Task: estimate the GGA-PBEsol result for β-Si3N4 (space group P63/m) (biaxial ε_∥ = +0.8%, (0001) plane) (remark: without LO-TO splitting).
Answer: highest-frequency Γ mode without LO–TO splitting 1026 cm^-1
In experiments on unstrained Si3N4 (P63/m), the highest zone-centre phonon is 1047 cm⁻¹ (Raman).

Q: What does PET-OMat-S (machine-learned potential) give for the chromium manganese oxide CrMn3O6 (space group R3)?
A: The C11 is 247.3 GPa, the C12 is 159.1 GPa, the C13 is 113.1 GPa, the C33 is 235.7 GPa and the C44 is 4.53 GPa.

Q: What does PW91 give for InGaP2 (space group P3m1)?
A: The calculated smallest direct gap is 0.396 eV.
In experiments on Ga0.5In0.5P (alloy, F-43m), the band gap is 1.9 eV (298 K, direct, random alloy (disordered Ga/In)).

Q: What does LDA give for a two-dimensional crystal of tungsten molybdenum selenide WMoSe4?
A: The electron affinity is 3.90 eV.

Task: estimate the revPBE result for trigonal Te (space group P3221) (ε_[1-100] = +0.8%, uniaxial) (remark: doubtful: the differences between the cells may be largely numerical noise or rounding; without LO-TO splitting).
Answer: highest-frequency Γ mode without LO–TO splitting 138 cm^-1
In the lab, unstrained Te (P3221) shows a highest zone-centre phonon of 141 cm⁻¹ (Raman at room temperature).

Q: What does B3LYP give for the lead tin cadmium telluride Pb2SnCd2Te5 (space group R3m)?
A: The calculated smallest direct gap is 1.376 eV.

Q: What does GGA-PBEsol give for cubic Rb2KScF6 (remark: doubtful)?
A: The hole conductivity effective mass (directional harmonic mean) is 5.616 m_0.

Q: What does vdW-DF-cx give for the indium phosphide InP (space group P-6m2)?
A: The calculated electronic band gap is 0.00 eV.
As measured, InP (cubic (-43m), F-43m) has a band gap of 1.35 eV.